{"formula": "AgInSe₂ (AISe)", "sg": "R-3m, rhombohedral", "case": "Cu on the In site (Cu_In), 1 in 7", "xc": "PET-OMat-S (machine-learned potential)", "substitutional energy [eV]": 1.5}
{"formula": "AgMgSr₂", "sg": "P4/mmm, tetragonal", "xc": "PET-OMat-S (machine-learned potential)", "shear modulus (VRH average) [GPa]": 11.12, "VRH-averaged elastic modulus E [GPa]": 28.84, "c11 [GPa]": 34.40, "c12 [GPa]": 17.62, "c13 [GPa]": 19.61, "c33 [GPa]": 30.16}
{"formula": "Ag₁₅InSn₄", "sg": "P4/mmm, tetragonal", "case": "neutral Sn-on-Ag antisite (Sn_Ag) (site 4 of 6), 40-atom cell, from the pure elements", "xc": "r2SCAN", "remark": "doubtful", "formation energy E_f [eV]": 0.7}
{"formula": "Rh3Ni4", "case": "(001) film, about 12 Å thick ({100} on the underlying cubic axes), with Ir for the outermost Rh", "xc": "PBEsol", "nearest-neighbor distance averaged over all atoms [angstrom]": 2.500, "thickness t measured between outermost atomic centres [angstrom]": 10.28, "shortest interatomic distance between a substituted site and the remainder of the film [angstrom]": 2.520}
{"formula": "Hf₂N₄Zr", "sg": "Cmcm, orthorhombic", "case": "neutral N vacancy (V_N) (next to 3 Hf and 2 Zr), 42-atom cell", "xc": "r2SCAN+D3(BJ)", "remark": "doubtful", "total spin magnetic moment of the cell [μB]": 0.108, "maximum local spin moment [μB]": 0.005}
{"formula": "BaMg2AgZn", "sg": "I4mm", "case": "(100) surface, 4.6 Å film", "xc": "r2SCAN", "nearest-neighbor distance averaged over all atoms [angstrom]": 2.802, "film thickness t from the outermost nuclear positions [angstrom]": 2.904, "minimum distance between any two atoms [angstrom]": 2.583}
{"formula": "Cd₂MgSSe₂(010)", "sg": "Cmc2₁, orthorhombic", "case": "7.3 Å film", "xc": "HSE06", "calculated energy gap [eV]": 2.8}
{"formula": "Se₄Ti₅", "sg": "I4/m, tetragonal", "case": "Bi on the Ti site (Bi_Ti) (7-fold site), 10% Bi", "xc": "r2SCAN+SOC", "density of states within about 0.4 eV of the Fermi energy [states/eV per atom]": 0.683}
{"formula": "FeV₂W", "sg": "Fm-3m, cubic", "xc": "MACE-MPA-0 (machine-learned potential)", "remark": "without LO-TO splitting", "top zone-centre optical mode [cm⁻¹]": 234}
{"formula": "Hf8Au2SiGeC4", "sg": "Imm2", "xc": "PET-OMat-S (machine-learned potential)", "shear modulus (VRH average) [GPa]": 77.04, "VRH-averaged elastic modulus E [GPa]": 198.2, "max. Γ phonon freq. (computed cell) [cm⁻¹]": 599.5, "ΔE_mix vs. P-6m2 Hf₄AuGeC₂ and P-6m2 Hf₄AuSiC₂ [meV atom⁻¹]": 1.607, "Hill-averaged Poisson ratio": 0.286, "longitudinal sound velocity vl (polycrystalline) [km/s]": 4.508}
{"formula": "Au₃Ga₄MgSr₂", "sg": "P-4m2, tetragonal", "case": "neutral Mg self-interstitial (Mgᵢ), 30-atom cell", "xc": "PBEsol", "density of states within about 0.4 eV of the Fermi energy [states/eV per atom]": 0.460}
{"formula": "AsCsH₂(010)", "sg": "Cm, monoclinic", "case": "14.8 Å film", "xc": "r2SCAN", "electron affinity (EA) [eV]": 1.3}
{"formula": "CdHgMgO₃", "sg": "Cc, monoclinic", "xc": "HSE06", "calculated energy gap [eV]": 1.5}
{"formula": "Ba₂Cu₃O₅(100)", "sg": "Cmmm, orthorhombic", "case": "5.9 Å film", "xc": "LDA", "work function Φ [eV]": 3.7}
{"formula": "InCrO3", "sg": "R-3", "case": "(10-11) surface, 8.6 Å film", "xc": "HISS", "calculated energy gap [eV]": 2.2}
{"formula": "LiBC (lithium borocarbide)", "sg": "P6₃/mmc, hexagonal", "case": "(11-20) facet, 4.1 Å film", "xc": "HSE06@PBE", "electron affinity (EA) [eV]": 3.2}
{"formula": "kesterite Cu2ZnGeS4", "sg": "I-4", "case": "Ir substituting for Ge, 1 in 4", "expt.": "undoped Cu2ZnGeS4 (I-4): band gap 2.11 eV (10 K, optical transmission)", "xc": "HSE06", "calculated largest spacing between adjacent energy levels near the Fermi level [eV]": 0.319, "calculated HOMO-LUMO gap [eV]": 0.000}
{"formula": "In₂ZnZr₃", "sg": "P4/mmm, tetragonal", "case": "neutral interstitial O (Oᵢ), 24-atom cell", "xc": "r2SCAN", "largest atomic shift in the host crystal [angstrom]": 0.248}
{"formula": "Sr₃SiO₅ (strontium oxyorthosilicate)", "sg": "I4/mcm, tetragonal", "case": "Ba on the Sr site (Ba_Sr) (8-fold site), 1 in 12", "xc": "HSE06", "remark": "doubtful: it includes the strain energy of another functional's geometry", "substitutional energy [eV]": 0.5}
{"formula": "WPt", "sg": "Amm2", "case": "Co substituting for Pt (next to 4 Pt and 8 W), 1 in 18", "xc": "r2SCAN", "substitutional energy [eV]": 1.1}
{"formula": "CoHfSi₃(100)", "sg": "Cmmm, orthorhombic", "case": "5.7 Å film", "xc": "PBEsol", "surface energy σ [J m-2]": 2.1}
{"formula": "AgAuK₂O₄(010)", "sg": "Amm2, orthorhombic", "case": "6.4 Å film", "xc": "r2SCAN", "calculated energy gap [eV]": 0.2}
{"formula": "Si₃Zr₅", "sg": "Fmmm, orthorhombic", "case": "Ge on the Si site (Ge_Si) (9-fold site), 1 in 12", "xc": "r2SCAN", "cell length a [angstrom]": 9.915, "lattice parameter b [angstrom]": 9.908, "cell length c [angstrom]": 12.49, "⟨d⟩ from the doped site to its 9 NNs [angstrom]": 2.763, "atomic volume change ΔΩ/Ω0 [%]": 0.336}
{"formula": "As₂Ga₂InSb(100)", "sg": "Imm2, orthorhombic", "case": "4.2 Å film", "xc": "LDA", "electron affinity (EA) [eV]": 3.8}
{"formula": "ordered Ga₀.₄Al₀.₆As₀.₆Sb₀.₄(100)", "sg": "Imm2, orthorhombic", "case": "4.1 Å film", "xc": "LDA", "E_vac − E_VBM [eV]": 5.1}
{"formula": "rutile SnO2", "sg": "P42/mnm", "case": "P substituting for O, 12.5% P", "xc": "optB88-vdW", "calculated HOMO-LUMO gap [eV]": 0.000}
{"formula": "Co₇V₃(100)", "sg": "C2/m, monoclinic", "case": "18.6 Å film", "xc": "LDA", "remark": "doubtful: it includes the strain energy of another functional's geometry", "surface energy σ [J m-2]": 3.2}
{"formula": "Sc2Zr3Zn2", "sg": "R3m", "xc": "HSE03", "remark": "doubtful: the average over energy may be far from the value at the Fermi level itself, and can even change the other way", "density of states within about 0.2 eV of the Fermi energy [states/eV per atom]": 0.405}
{"formula": "Cs₂I₆Th", "sg": "P-3m1, trigonal", "case": "Cl on the I site (Cl_I), 1 in 18", "xc": "r2SCAN", "substitutional energy [eV]": -1.0}
{"formula": "C₂CaCoFe(100)", "sg": "I-4m2, tetragonal", "case": "6.8 Å film", "xc": "PBEsol", "electron affinity (EA) [eV]": 4.3}
{"formula": "CuIn3As2Te2", "sg": "P-4m2", "xc": "PBEsol", "calculated HOMO-LUMO gap [eV]": 0.000}
{"formula": "Al₂CaTe₄", "sg": "I422, tetragonal", "xc": "mTASK", "electron band mass [mₑ]": 0.32}